First-principles data

SevenNet-l3i5 (machine-learned potential) gives Sn3PbTe4 in Pm-3m a shear modulus (Hill average) of 21.92 GPa, a Young's modulus (Hill average) of 55.26 GPa, an energy of mixing from SnTe and PbTe in the Fm-3m structure of 2.642 meV/atom, a Poisson's ratio (Hill average) of 0.261, a longitudinal speed of sound in a polycrystal of 3.194 km/s and a transverse speed of sound in a polycrystal of 1.818 km/s.
HSE06@PBE gives MoWS2Se2 in Pm a calculated smallest direct gap of 1.913 eV. When MoWS2Se2 (alloy, P63/mmc) is measured, the optical gap is 1.74 eV (nanostructure, UV-Vis absorbance).
PBEsol gives SnZnNa2O4 in C2/m a mean electron mass of 0.30 m_e.
PBE gives a Zn atom occupying a Si lattice site (Zn_Si) (next to 6 Si, 2 Ta, 1 Ti and 3 W) in TaW2TiSi4 in Pmm2 (25% Zn doping) a lattice constant a of 2.926 Å, a lattice constant b of 8.271 Å, a lattice constant c of 5.077 Å, a mean distance from the doped site to its 12 nearest neighbours of 2.834 Å and a change in volume per atom of 0.690 %.
r2SCAN predicts that neutral P on the Hg site (P_Hg) in HgP4 in P2_1/c (supercell of 40 atoms) has a mean outward shift of the defect site's first shell of neighbours of -0.088 Å and a largest shift of a host atom of 0.692 Å.
PBE+D3(BJ) predicts that a sheet of SiSSe in P3m1 (N = 3 layers) (remark: doubtful) has an ionization energy of 5.91 eV.
PBEsol gives a (001)-oriented α-germanium surface (slab thickness 4.3 Å, H-passivated) a distance between the film's outermost nuclei other than H of 2.757 Å and a shortest distance between two atoms other than H of 2.438 Å.
vdW-DF-cx gives the (11-20) surface of TiNbCN in P3m1 (4.4 Å film) a calculated band gap of 0.00 eV.
PBE predicts that the (11-20) surface of hexagonal FeSe in P63/mmc (5.7 Å film) has a mean distance to the nearest neighbour of 2.359 Å, a distance between the film's outermost nuclei of 3.951 Å and a shortest distance between two atoms of 2.323 Å.
PBEsol gives the (110) surface of ReTe2 in Pa-3 (4.6 Å film) a surface energy of 0.82 J/m2.
PBEsol predicts that a (10-11) slab of akimotoite (magnesium metasilicate) (7.9 Å thick film) has an ionization energy of 5.56 eV.
PBE+D3(BJ) predicts that indium monosulfide in R3m has a lattice constant a of 3.886 Å, a lattice constant c of 24.06 Å, a density of 4.651 g/cm³, a mean distance to the nearest neighbour of 2.536 Å and a mean spacing of the layers of 8.021 Å. Experimentally, InS (orthorhombic, Pnnm) has a density of 5.2 g/cm³ (298 K).
r2SCAN gives an In atom occupying a Mg lattice site (In_Mg) in ordered Mg0.75Zn0.25O in Pm-3m (substituted fraction x = 1/12) (remark: doubtful) a substitution energy of 5.50 eV.
PBE gives AlNi2As in Pmc2_1 a density of states within about 0.2 eV of the Fermi level of 0.383 states/eV per atom.
r2SCAN predicts that a (11-20)-oriented GeSi2C2Sn surface in P3m1 (5.2 Å thick film) has a surface energy of 1.04 J/m2.
PBE predicts that ScInO3 in R3c has a volume of 12.6 Å³/atom.
PBEsol predicts that a (110)-oriented CuPtZr2 surface in P4/mmm (4.7 Å thick film) has a work function of 3.80 eV.
LDA predicts that the (11-20) surface of MnTiSb2 in P-3m1 (4.0 Å film) has a work function of 5.12 eV.
LDA predicts that a sheet of orthorhombic germanium monosulfide in Pnma (1 layer thick) has an ionization energy of 5.14 eV. As measured, GeS (orthorhombic (GeS-type, Pnma)) has an ionisation energy of 5.7 eV (photoemission).
PBE gives the (10-10) surface of hexagonal FeTe in P63/mmc (10.7 Å film) a net moment of 1.02 μB/atom.
AM05 gives a Ba atom occupying a La lattice site (Ba_La) in In3La in Pm-3m (substituted fraction x = 1/8) a density of states within about 0.4 eV of the Fermi level of 0.483 states/eV per atom.
rev-vdW-DF2 gives the (100) surface of PdPtGeSi in Pmn21 (7.1 Å film) a work function of 4.92 eV.
mBJ predicts that Sn2SiGeO8 in P1 has a calculated band gap of 4.59 eV.
PBEsol gives a (010)-oriented ordered Sb2Se1.5Te1.5 surface in C2/m (8.3 Å thick film) an electron affinity of 4.07 eV.
PBE predicts that a (100)-oriented NbTi surface in Cmmm (9.8 Å thick film) has a density of states within about 0.2 eV of the Fermi level of 1.492 states/eV per atom.
LDA gives a (100)-oriented strontium hafnate surface in Pnma (11.5 Å thick film) an ionization energy of 5.96 eV.
PBE gives a (100)-oriented NiAuLi2O4 surface in I-4m2 (10.8 Å thick film) a work function of 4.98 eV.
PET-MAD-S 1.6 (machine-learned potential) gives a (010)-oriented ordered Hf0.5Ti0.5Si2 surface in Amm2 (5.4 Å thick film) a surface energy of 2.18 J/m2.
PBEsol gives neutral Pd on the Se site (Pd_Se) in palladium(II) selenide in P-3m1 (supercell of 36 atoms) a density of states within about 0.4 eV of the Fermi level of 0.563 states/eV per atom.
AM05 predicts that a neutral P vacancy in zinc-blende InP in F-43m (32-atom cell) (remark: doubtful) has a net spin moment of the cell of 0.486 μB and a largest spin moment on one atom of 0.032 μB.
PBEsol gives Ti2Tl2AsPSe10 in Cm (remark: doubtful: it includes the strain energy of another functional's geometry) an energy of mixing from TlTiPSe5 and TlTiAsSe5 in the P-1 structure of 0.271 meV/atom.
PBEsol predicts that a neutral C vacancy (next to 3 Mo and 1 Si) in MoSiC2 in P63mc (32-atom cell) has a density of states within about 0.4 eV of the Fermi level of 0.478 states/eV per atom.